{"compound": "TaMoN2", "space_group": "P-3m1", "system": "(10-10) face, film 10.0 angstroms in thickness", "method": "PBEsol", "DOS within ~0.2 eV of EF [states/eV per atom]": 0.422}
{"compound": "Fe", "space_group": "Fm-3m", "system": "(111) surface, 11.8 Å film", "method": "LDA", "remark": "doubtful", "DOS within ~0.2 eV of EF [states/eV per atom]": 1.882}
{"compound": "FeCoNi", "space_group": "I4mm", "method": "LDA", "DOS within ~0.2 eV of EF [states/eV per atom]": 1.221, "Fermi-surface average of vF [10⁵ m/s]": 2.469, "spin polarization around the Fermi energy [%]": -66.87, "maximum site-projected spin moment [μB]": 2.481}
{"compound": "NbWSe4", "space_group": "Cm", "system": "isolated sheet, 3 ML", "method": "r2SCAN+SOC", "DOS within ~0.2 eV of EF [states/eV per atom]": 0.464}
{"compound": "Al", "space_group": "Fm-3m", "system": "(110) face, film 5.7 angstroms in thickness", "method": "PBE", "remark": "doubtful", "DOS within ~0.2 eV of EF [states/eV per atom]": 0.260}
{"compound": "Co", "space_group": "Fm-3m", "method": "revPBE", "DOS within ~0.2 eV of EF [states/eV per atom]": 1.166, "Fermi-surface average of vF [10⁵ m/s]": 3.753, "spin polarization around the Fermi energy [%]": -73.72, "maximum site-projected spin moment [μB]": 1.646, "expt.": "Co (cubic close-packed (fcc), nanocrystalline, Fm-3m): ordered moment 1.8 μB (film, 21.6 nm, for Co, 300 K, SQUID magnetometry)"}
{"compound": "Sc3CoC4", "space_group": "Immm", "method": "PW91", "DOS within ~0.2 eV of EF [states/eV per atom]": 0.372}
{"compound": "beta-WP2", "system": "(010) face, film 11.1 angstroms in thickness", "method": "LDA", "DOS within ~0.2 eV of EF [states/eV per atom]": 0.378}
{"compound": "NiCoPtAl3", "space_group": "P4mm", "system": "(110) face, film 6.1 angstroms in thickness", "method": "PBE", "DOS within ~0.2 eV of EF [states/eV per atom]": 0.609}
{"compound": "NbMo2", "space_group": "P-3m1", "system": "(0001) face, film 5.6 angstroms in thickness", "method": "PBE", "DOS within ~0.2 eV of EF [states/eV per atom]": 1.266}
{"compound": "AgCd", "space_group": "Pm-3m", "system": "(110) face, film 7.0 angstroms in thickness", "method": "r2SCAN", "remark": "doubtful", "DOS within ~0.2 eV of EF [states/eV per atom]": 0.351}
{"compound": "CrB-type NiB", "method": "PBEsol", "DOS within ~0.2 eV of EF [states/eV per atom]": 0.284, "Fermi-surface average of vF [10⁵ m/s]": 4.798}
{"compound": "NiCoPd", "space_group": "P3m1", "system": "(11-20) face, film 5.3 angstroms in thickness", "method": "PBE", "DOS within ~0.2 eV of EF [states/eV per atom]": 1.245, "spin polarization around the Fermi energy [%]": -76.75, "maximum site-projected spin moment [μB]": 2.064}
{"compound": "Cu", "space_group": "Fm-3m", "system": "(111) surface, 12.6 Å film", "method": "LDA", "DOS within ~0.2 eV of EF [states/eV per atom]": 0.302}
{"compound": "FeS", "space_group": "P4/nmm", "system": "isolated sheet, 3 ML", "method": "PBE+D3(BJ)", "remark": "doubtful", "DOS within ~0.2 eV of EF [states/eV per atom]": 0.514}
{"compound": "GeSi2C2Sn", "space_group": "I-4m2", "method": "r2SCAN", "DOS within ~0.2 eV of EF [states/eV per atom]": 0.105}
{"compound": "NbMoAs2", "space_group": "P-6m2", "method": "LDA", "DOS within ~0.2 eV of EF [states/eV per atom]": 0.704}
{"compound": "TiPdGe", "space_group": "P-62m", "system": "(10-10) face, film 7.6 angstroms in thickness", "method": "PBEsol", "remark": "doubtful", "DOS within ~0.2 eV of EF [states/eV per atom]": 0.637}
{"compound": "TaWMo", "space_group": "Fmm2", "system": "(100) surface, 6.4 Å film", "method": "PBE", "DOS within ~0.2 eV of EF [states/eV per atom]": 1.323}
{"compound": "HfTiGe2Si2", "space_group": "F222", "system": "(110) face, film 4.3 angstroms in thickness", "method": "LDA", "remark": "doubtful", "DOS within ~0.2 eV of EF [states/eV per atom]": 0.411}
{"compound": "CoSn2", "space_group": "I4/mcm", "system": "(101) face, film 4.1 angstroms in thickness", "method": "LDA", "DOS within ~0.2 eV of EF [states/eV per atom]": 1.020}
{"compound": "hcp La", "space_group": "P63/mmc", "method": "revPBE+D3(BJ)", "DOS within ~0.2 eV of EF [states/eV per atom]": 1.648, "Fermi-surface average of vF [10⁵ m/s]": 3.978}
{"compound": "ThSb2", "space_group": "P4/nmm", "method": "r2SCAN", "DOS within ~0.2 eV of EF [states/eV per atom]": 0.372}
{"compound": "1T-Nb2CS2", "space_group": "P-3m1", "system": "isolated sheet, 2 ML", "method": "LDA", "DOS within ~0.2 eV of EF [states/eV per atom]": 0.261}